Simulation summary

Calculations on Ga3InO6 in Cm, no. 8 (+3.6% biaxial strain in the (100) plane) with CHGNet 0.3.0 (machine-learned potential) yield a volume of 11.6 Å³ per atom. Calculations on B1 GdN with r2SCAN+D3(BJ) yield a net magnetic moment of 3.50 μB per atom. In experiments on GdN (Fm-3m), the saturation moment per atom is 3.3 μB (0 K). Calculations on AuCl3In2 in P-3m1, no. 164 with PBEsol yield a lattice constant a of 4.220 Å, a lattice constant c of 10.18 Å, a density of 5.638 g/cm³, a mean distance to the nearest neighbour of 2.920 Å, a shortest distance from In to its first shell of neighbours of 3.076 Å and a longest distance from In to its first shell of neighbours of 3.109 Å. Calculations on L12 AuCu3 in Pm-3m with r2SCAN+SOC yield a formation energy of -0.05 eV per atom. In the lab, AuCu3 (Pm-3m) shows a formation enthalpy of -0.07372 eV/atom (quoted from Orr). Calculations on C4MoSi3 in Cm, no. 8 with PBE yield a shortest distance from C to its first shell of neighbours of 1.858 Å and a longest distance from C to its first shell of neighbours of 2.123 Å. With bond-order (force field), we obtain for Cd3Te4Zn in P-43m, no. 215 (-3.6% uniaxial strain along [110]) an energy relative to the unstrained cell of 6.517 meV/atom and a uniaxial stress, positive in tension of -1.769 GPa. With PET-OMat-S (machine-learned potential), we obtain for Al7Cu in C2/m, no. 12 (-3.6% biaxial strain in the (001) plane) an energy relative to the unstrained cell of 16.63 meV/atom and a mean in-plane stress, positive in tension of -5.265 GPa. Calculations on AsIn2P in R-3m, no. 166 with GFN1-xTB (tight binding) yield a lowest optical phonon at the zone centre (negative if imaginary) of 130.1 cm⁻¹.